First-principles data

r2SCAN+SOC gives a Ge dopant on a Si site (Ge_Si) in trigonal Ni6BSi2 [P31m, #157] (1 out of 6) an energy of substitution of 0.87 eV. r2SCAN predicts that hexagonal W3NbS6Se2 [P-6m2, #187] has an electronic DOS in a window of about ±0.4 eV centered on the Fermi energy of 0.211 states/eV per atom. SG4 predicts that tetragonal intermetallic Sc2MoGa5 [I4mm, #107] (remark: doubtful: it includes the strain energy of another functional's geometry) has a formation energy of -0.46 eV atom⁻¹. r2SCAN predicts that monoclinic KAsF4 [C2, #5] has a volume per atom of 16.8 Å^3/atom. r2SCAN+D3(BJ) gives stibioclaudetite (SbAsO3) a unit-cell parameter a of 4.569 Å, a b of 13.04 Å and a c-axis lattice parameter of 6.752 Å. When SbAsO3 (P21/c) is measured, a = 4.58, b = 13.16 Å (X-ray diffraction, on the paper's own axes). HSEsol gives a (0001)-oriented trigonal intermetallic Fe2Ga3 surface [P-3m1, #164] (9.8 Å thick layer) a net spin moment of 1.20 μB per atom. r2SCAN gives a (100)-oriented tetragonal Ga3NP2 surface [I-4m2, #119] (3.6 Å thick layer) a surface formation energy of 0.65 J/m^2. PBEsol predicts that a Mo dopant on a Mn site (Mo_Mn) in tetragonal intermetallic MnAu4Ag [P4/mmm, #123] (1 out of 4) (remark: not the ground state; doubtful) has an electronic DOS in a window of about ±0.4 eV centered on the Fermi energy of 0.408 states/eV per atom, a DOS spin polarization near EF of -7.55 %, a total spin moment per cell of 10.12 μB and a largest single-site spin moment (m_max) of 3.961 μB. r2SCAN+SOC predicts that a (100)-oriented tetragonal intermetallic TiIrAl2 surface [I-4m2, #119] (11.7 Å thick layer) has an electronic DOS in a window of about ±0.2 eV centered on the Fermi energy of 0.485 states/eV per atom. SCAN+rVV10 gives a neutral Ag vacancy (next to 6 Ag and 6 Cu) in Ag2Cu2Al [P3m1] (40-atom cell) an electronic DOS in a window of about ±0.4 eV centered on the Fermi energy of 0.273 states/eV per atom. r2SCAN predicts that HfNbPt14 [Cmmm] has a theoretical density of 19.92 g/cm3, a mean nearest-neighbor separation of 2.775 Å, a unit-cell parameter a of 5.608 Å, a b of 15.93 Å, a c-axis lattice parameter of 5.605 Å and a mean bond length at the Hf site for 12-fold coordination of 2.791 Å. r2SCAN+D3(BJ) gives a neutral Ta monovacancy (v_Ta) (site 2 of 2) in orthorhombic tantalum tungsten vanadium sulfide (Ta2WVS8) [Pmm2, #25] (supercell size: 24 atoms) an electronic DOS in a window of about ±0.4 eV centered on the Fermi energy of 0.446 states/eV per atom, a DOS spin polarization near EF of 6.61 %, a total spin moment per cell of 0.452 μB and a largest single-site spin moment (m_max) of 0.485 μB. HSE12 predicts that a K dopant on a Sr site (K_Sr) (site 3 of 3) in orthorhombic ordered Sr0.75Ca0.25FeO3 [Amm2, #38] (1 out of 6) has an electronic DOS in a window of about ±0.4 eV centered on the Fermi energy of 0.064 states/eV per atom, a DOS spin polarization near EF of 98.73 % and a largest single-site spin moment (m_max) of 3.657 μB. rVV10 gives an ultrathin sheet of rhombohedral scandium bismuth telluride (ScBiTe3) [R3m, #160] (2L) (remark: doubtful) an ionization potential (IP) of 5.96 eV. MACE-MPA-0 (machine-learned potential) predicts that a (100)-oriented tetragonal ZnLiPO4 surface [I-4, #82] (11.8 Å thick layer) has a surface formation energy of 0.63 J/m^2. r2SCAN gives a neutral Fe monovacancy (V_Fe) (next to 3 Fe and 9 Pt) in orthorhombic intermetallic Fe3Pt13 [Amm2, #38] (supercell size: 32 atoms) an electronic DOS in a window of about ±0.4 eV centered on the Fermi energy of 0.911 states/eV per atom, a DOS spin polarization near EF of -17.99 %, a total spin moment per cell of 25.85 μB and a largest single-site spin moment (m_max) of 3.468 μB. BLYP gives a neutral Ag monovacancy (V_Ag) (site 1 of 2) in monoclinic barium silver oxide (Ba4Ag2O) [P21/m, #11] (28-atom cell, μi = μi(pure element)) (remark: doubtful: it includes the strain energy of another functional's geometry) an E_form of 1.37 eV. r2SCAN predicts that a Sn dopant on a Sb site (Sn_Sb) (4-fold site) in tetragonal ordered SrPd2P0.5Sb1.5 [P-4m2, #115] (1 out of 12) has an electronic DOS in a window of about ±0.4 eV centered on the Fermi energy of 0.468 states/eV per atom. PET-MAD-S 1.6 (machine-learned potential) predicts that Mg3Zr4 [I4/mmm] (remark: doubtful: this method may have relaxed the cell to another structure than the given one) has a volume per atom of 23.2 Å^3/atom. HSE06 predicts that a P dopant on an O site (P_O) (site 1 of 3) in orthorhombic strontium zinc oxide (Sr2ZnO3) [Pnma, #62] (1 out of 24) (remark: doubtful: it includes the strain energy of another functional's geometry) has an energy of substitution of 4.90 eV. HSE06 predicts that Ge substituting for As in Al3P2As [P3m1] (1 in 4) (remark: doubtful) has a calculated largest Eg near the Fermi energy of 1.195 eV. LDA gives the (100) surface of tetragonal rubidium iridium oxide (Rb4IrO4) [I4/m, #87] (8.2 Å thick layer) (remark: not the ground state; doubtful: it includes the strain energy of another functional's geometry) a surface formation energy of 0.68 J/m^2. HSE06 gives tetragonal strontium iridium cobalt boride (SrIrCoB2) [I-4m2, #119] (remark: doubtful: it includes the strain energy of another functional's geometry) a formation energy of -0.39 eV atom⁻¹. r2SCAN predicts that a neutral Al vacancy (next to 8 Al and 2 Fe) in LaFeAl11 [P-1] (26-atom cell) has an electronic DOS in a window of about ±0.4 eV centered on the Fermi energy of 0.439 states/eV per atom.